- O8Se3Te (C2): MS-B86bl electron effective mass m* 1.07 mₑ
- Au4Si (Im-3m): r2SCAN heat of formation 0.00 eV per atom
- HfO2 (P42/nmc): HSE06 calculated minimum direct band gap 6.451 eV; vs lab value: HfO2 (monoclinic, P21/c): smallest direct gap 5.61 eV (powder, 300 K, diffuse reflectance)
- ZnCd3Se4 (P-43m): SCAN0 (remark: doubtful: it includes the strain energy of another functional's geometry) ZnSe–CdSe mixing energy (F-43m endmembers as reference) 10.79 meV per atom